First-principles data

Task: estimate the HSE06 hybrid DFT result for C8H32B6CrO2 (P21/c) (at 4.5 GPa) (remark: not the ground state; doubtful: the run may have ended in a false, metastable or unconverged electronic or spin state).
Answer: net spin moment 0.0 μB/atom

Q: What does DFT (PBEsol) give for Mn3Pt4In (I4/mmm) (remark: not the ground state)?
A: The net spin moment is 1.6 μB/atom.

Q: What does HSE06 hybrid DFT give for TaMnSe5 (#11) (+0.75% uniaxial strain along [010]) (remark: not the ground state)?
A: The net spin moment is 0.6 μB/atom.

Q: What does r²SCAN+SOC give for ScHfIrCo (F-43m)?
A: The net spin moment is 0.3 μB/atom.

Task: estimate the HSE06 hybrid DFT result for PuBr3 (plutonium tribromide) (#176).
Answer: net spin moment 1.2 μB/atom

Experimentally, FeGaO3 (orthorhombic Pc2_1n, Pna21) has a saturation moment per atom of 0.09 μB (ceramic, 5 K, vibrating sample magnetometry).
Q: What does LDA+U give for FeGaO3 (gallium ferrite) (#194) (spins 90° spiral)?
A: The net spin moment is 0.0 μB/atom.

In the lab, Mn3Ge (D0_22, I4/mmm) shows a saturation moment per atom of 0.23 μB (298 K, composition Mn3.4Ge).
Q: What does DFT-LDA give for hexagonal Mn3Ge?
A: The net spin moment is 1.6 μB/atom.

Q: What does r2SCAN meta-GGA give for MgLa2Co2 (Cmmm) (spins alternating (001) planes)?
A: The net spin moment is 0.0 μB/atom.

Q: What does HSE03 give for Hf2VS4Te2 (Cm)?
A: The net spin moment is 0.2 μB/atom.

Task: estimate the DFT (PBEsol) result for MnPtCuAl (F-43m) (spins parallel).
Answer: net spin moment 0.9 μB/atom

Measurements on unstrained Fe0.5Ni0.5 (alloy, Fm-3m) find a saturation moment per atom of 1.56 μB (single crystal, 300 K, disordered, volume magnetization).
Q: What does PBEsol+SOC give for L10 FeNi (P4/mmm) (+2.4% uniaxial strain along [001], other dimensions held)?
A: The net spin moment is 1.6 μB/atom.

Task: estimate the PBE0 result for CdMnTe2 (#160) (remark: not the ground state).
Answer: net spin moment 1.2 μB/atom

Task: estimate the MVS result for VCu7 (Fm-3m).
Answer: net spin moment 0.4 μB/atom

Q: What does DFT (PBEsol) give for LaErCu2Si2 (#164)?
A: The net spin moment is 0.5 μB/atom.

As measured, MnRhCoGe (LiMgPdSn-type (Y-type) cubic Heusler, F-43m) has a saturation moment per atom of 1.225 μB (5 K, vibrating sample magnetometry up to 50 kOe).
Task: estimate the PBEsol+SOC result for MnRhCoGe (#216) (-2% uniaxial strain along [111]).
Answer: net spin moment 1.3 μB/atom

Q: What does TM give for MgPt4Ni2Pd2 (#44)?
A: The net spin moment is 0.3 μB/atom.

Task: estimate the r2SCAN meta-GGA result for CrPd9Ag2 (#123) (spins ferromagnetic) (remark: doubtful).
Answer: net spin moment 0.3 μB/atom

Q: What does SCAN+rVV10 give for Ti4CoCu (#123)?
A: The net spin moment is 0.1 μB/atom.

Q: What does r2SCAN meta-GGA give for CuAl2-type iron distannide (+1.5% shear strain between [100] and [001])?
A: The net spin moment is 0.6 μB/atom.

Task: estimate the MGGAC result for MoPF6 (#148).
Answer: net spin moment 0.4 μB/atom

Q: What does HSE06 hybrid DFT give for RbTmSe2 (R-3m)?
A: The net spin moment is 0.5 μB/atom.

Q: What does DFT-LDA give for YCo2Zn (Pmma)?
A: The net spin moment is 0.6 μB/atom.

Q: What does TASK give for CaLaMn4Ge4 (#123)?
A: The net spin moment is 1.5 μB/atom.

Q: What does OFR2 give for CoCr2Se4 (#12) (+3% biaxial strain in the (001) plane)?
A: The net spin moment is 1.0 μB/atom.